Simulation summary

Within MS-PBEl, Y on the Ca site in RuCaO₃ [#182] (sublattice concentration 1/6) is found to have a density of states within about 0.4 eV of the Fermi level of 0.554 states/eV per atom.
Neutral C in an interstitial position in bcc Na (calculated in a cell of 32 atoms) was studied in LDA (remark: doubtful), where its density of states within about 0.4 eV of the Fermi level equals 0.503 states/eV per atom.
The (100) surface of SnScSr [#129] (4.8-Å-thick slab) was studied in HSE06, where its calculated band gap equals 0.00 eV.
The (110) surface of HfAuIn [I4/mmm] (9.5 Å film) was studied in r2SCAN+SOC, where its work function equals 4.44 eV.
Within optB88-vdW, CoPtNi2 [I4/mmm] is found to have a density of states within about 0.2 eV of the Fermi level of 1.307 states/eV per atom, a mean Fermi velocity of 2.698 10⁵ m/s, a spin polarisation near the Fermi level of -67.63 % and a largest spin moment on one atom of 1.715 μB.
The (100) surface of ZnCo₂Y₂ [#71] (6.1-Å-thick slab) was studied in N12 (remark: doubtful: it includes the strain energy of another functional's geometry), where its surface energy equals 1.61 J/m2.
SnTiTe₄ [#82] was studied in r2SCAN, where its lattice constant a equals 6.274 Å and its lattice constant c equals 11.51 Å.
Within HSE06, the (100) surface of SnCs₂Br₄I₂ [#139] (7.9-Å-thick slab) is found to have an ionization energy of 7.04 eV.
Nb4Pt [Fmmm] was studied in r2SCAN, where its volume equals 17.4 Å³/atom.
Within r2SCAN, Cd on the Ag site (site 2 of 4) in SnGa₂Ag₉ [#123] (sublattice concentration 1/18) is found to have a lattice constant a of 4.318 Å, a lattice constant c of 11.45 Å, a mean distance from the doped site to its 12 nearest neighbours of 2.949 Å and a change in volume per atom of 1.011 %.
Mn on the Nb site (site 2 of 2) in NbSe₂ [#194] (sublattice concentration 1/12) was studied in rev-vdW-DF2, where its density of states within about 0.4 eV of the Fermi level equals 0.538 states/eV per atom, its spin polarisation near the Fermi level equals -10.75 %, its net spin moment of the cell equals 0.750 μB and its largest spin moment on one atom equals 1.360 μB.
ordered Mg₀.₂₅Zn₀.₇₅Rh [#166] was studied in r2SCAN, where its density of states within about 0.4 eV of the Fermi level equals 0.748 states/eV per atom.
InNbO4 [P2/c] was studied in HSE06, where its calculated widest gap near the Fermi level equals 4.806 eV and its calculated gap between filled and empty levels equals 4.806 eV.
Within PET-MAD-S 1.6 (machine-learned potential), the (110) surface of Ga₂BaGe₂ [#63] (12.2-Å-thick slab) is found to have a surface energy of 0.93 J/m2.
A sheet of In4Ga2Te3Se3 [Cm] (1 layer) was studied in LDA (remark: doubtful), where its ionization energy equals 5.39 eV.
The (001) surface of Pt₂Fe₂V [#12] (8.5-Å-thick slab) was studied in r2SCAN (remark: doubtful: it includes the strain energy of another functional's geometry), where its surface energy equals 2.27 J/m2.
Within LDA, the (100) surface of Rh₂LaSbAs [#129] (4.4-Å-thick slab) is found to have a density of states within about 0.2 eV of the Fermi level of 0.555 states/eV per atom.
Ga on the In site in InNi₈Sc₃ [#160] (sublattice concentration 1/4) was studied in PBEsol, where its density of states within about 0.4 eV of the Fermi level equals 0.826 states/eV per atom.
Within AM05, neutral P on the As site (site 3 of 3) in Al₆P₂As₃Sb [#156] (48-atom supercell, elemental reference states) (remark: doubtful: it includes the strain energy of another functional's geometry) is found to have a defect formation energy of -0.21 eV.
Within r2SCAN, Ga₄AlNP₄ [#1] is found to have a hole mass (harmonic mean over directions) of 0.326 m_e and an energy of mixing from Al5NP4 and Ga5NP4 in the I-4 structure of -7.804 meV/atom.
Within r2SCAN, Cu2HgSnSe2S2 [Fmm2] (remark: doubtful: the gap is so narrow that the bands may be crossed or inverted) is found to have a calculated band gap of 0.06 eV.
A neutral Ta interstitial in Ta2W2Mo3P7 [P3m1] (56-atom cell, from the pure elements) was studied in r2SCAN, where its defect formation energy equals 6.99 eV.
Within r2SCAN, Au on the Pt site in A15 PtMo₃ [#223] (sublattice concentration 1/8) is found to have a density of states within about 0.4 eV of the Fermi level of 0.953 states/eV per atom.
Hg substituting for Mg in MgLa2Cu4Si3 [P-4m2] (1 in 4) was studied in r2SCAN, where its density of states within about 0.4 eV of the Fermi level equals 0.414 states/eV per atom.
Cd₂ZnMg₃S₄Se₂ [#1] was studied in r2SCAN, where its energy of formation equals -1.22 eV/atom.
The (11-20) surface of Ti3MoAl2 [P-3m1] (8.9 Å film) was studied in LDA (remark: doubtful: it includes the strain energy of another functional's geometry), where its surface energy equals 2.45 J/m2.
Pd₄Zr₆TiHf [#107] was studied in PBEsol, where its bulk modulus equals 139 GPa.
Within LDA+U, Sn on the vanadium site in V₂MgO₆ [#12] (sublattice concentration 1/12) is found to have a net spin moment of the cell of 1 μB and a largest spin moment on one atom of 0.518 μB.
Within LDA, AlNiRuNb [#216] (remark: doubtful: it includes the strain energy of another functional's geometry) is found to have an energy of formation of -0.41 eV/atom.
A neutral Zr monovacancy in In₅IrZr [#123] (28-atom supercell, elemental reference states) was studied in LDA (remark: doubtful: it includes the strain energy of another functional's geometry), where its defect formation energy equals 0.76 eV.
Within r2SCAN+rVV10, MnC₄N₆ [#136] (remark: not the ground state) is found to have a largest spin moment on one atom of 4.335 μB. Measurements on MnC4N6 (Pnnm) find an ordered moment of 4.61 μB (for Mn, neutron powder diffraction).
Within LDA, the (100) surface of ordered Ta₀.₇₅Nb₀.₂₅P [#44] (8.2-Å-thick slab) is found to have a density of states within about 0.2 eV of the Fermi level of 0.502 states/eV per atom.